formula  space group  functional  remark  highest Γ-point phonon frequency [cm⁻¹]  experiment
Rb₂S₄Te  C2/m  r²SCAN+rVV10  without LO-TO splitting  480  -
calcium gallium oxide (Ca₂Ga₂O₅)  Ima2  r2SCAN  without LO-TO splitting  755  -
potassium palladium arsenide (K₂PdAs₂)  Cmcm  r2SCAN  without LO-TO splitting  287  -
As₃PS₆  P1  r²SCAN+D4  without LO-TO splitting  468  -
ordered K₀.₅Na₀.₅B₅C  P4/nmm  r2SCAN  without LO-TO splitting  1324  -
potassium silver arsenide (KAg₂As)  P4/nmm  r2SCAN  without LO-TO splitting  230  -
sodalite-type OZn  -  r2SCAN  without LO-TO splitting  664  OZn (P63mc): highest zone-centre phonon = 552 cm⁻¹ (the silent B1 mode, at 10 K, by inelastic neutron scattering, on a single crystal)
sulvanite-type Cu₃Se₄V  -  r2SCAN  without LO-TO splitting  350  Cu3Se4V (P-43m): highest zone-centre phonon = 345.8 cm⁻¹ (nanostructure, Raman at 633 nm)
Sb2O3  Pccn  HSE06  without LO-TO splitting  745  highest zone-centre phonon = 683 cm⁻¹ (by Raman scattering)
ordered Na₀.₅Li₀.₅TaN₂  R-3m  r2SCAN  without LO-TO splitting  690  -
ClO₄V  P2₁  r²SCAN+rVV10  without LO-TO splitting  963  -
SiO(SO4)  C2/c  r²SCAN+rVV10  without LO-TO splitting  1230  -
Rb2ZrAs2  I-42d  r²SCAN+rVV10  without LO-TO splitting  251  -
C₄CaN₄Se₄Zn  I-4  r2SCAN  without LO-TO splitting  2171  -
AsLa₂N₃O₄  P-1  r²SCAN+rVV10  without LO-TO splitting  2180  -
potassium gold phosphide (K₂AuP)  Cmcm  r²SCAN+rVV10  without LO-TO splitting  324  -